Simulation summary

zinc-blende CdS [F-43m], at 4 GPa by PET-MAD-S 1.6 (machine-learned potential) → volume 23.9 A^3/atom [observed: CdS (F-43m) at ambient pressure: volume = 24.81 Å³/atom (diffraction)]
RbNaTa2O6 [P4/mmm] by DFT (PBE) → ρ 7.217 g/cc, mean nearest-neighbor separation 2.166 Å, a-axis length 4.025 Å, c lattice constant 8.043 Å, mean Rb-site bond distance (CN = 12) 2.882 Å
cubic Zn$_{2}$Ta$_{2}$O$_{7}$ [No. 227] by DFT (PBE) (remark: without LO-TO splitting) → maximum zone-center phonon frequency (no LO-TO splitting) 919 cm-1
tetragonal Mg$_{6}$Zn$_{2}$CN [No. 123], +0.8% equibiaxial strain in (100) by PET-OMat-S (machine-learned potential) → E(ε) − E(0) 0.885 meV per atom, average of the two in-plane principal stresses (tension taken as positive) 1.054 GPa
Ga3TeS2, sheet, +0.75% uniaxial strain in its plane, at right angles to a shortest lattice vector by DFT (PBE) → ionization potential 5.65 eV
orthorhombic Ca$_{3}$SiSe [No. 74], -3% equibiaxial strain in (001) by r2SCAN meta-GGA → CBM effective mass 0.60 mₑ
monoclinic Sr$_{2}$VP$_{2}$O$_{9}$ [No. 9] by PBE+U → a-axis length 7.446 Å, b lattice parameter 16.01 Å, c lattice constant 6.843 Å, cell angle beta (conventional cell) 120.9 degrees
monoclinic Ge$_{6}$SiC$_{5}$ [No. 8], at a pressure of 4 GPa by r2SCAN meta-GGA → average DOS within approximately ±0.4 eV of the Fermi level 0.175 states/eV per atom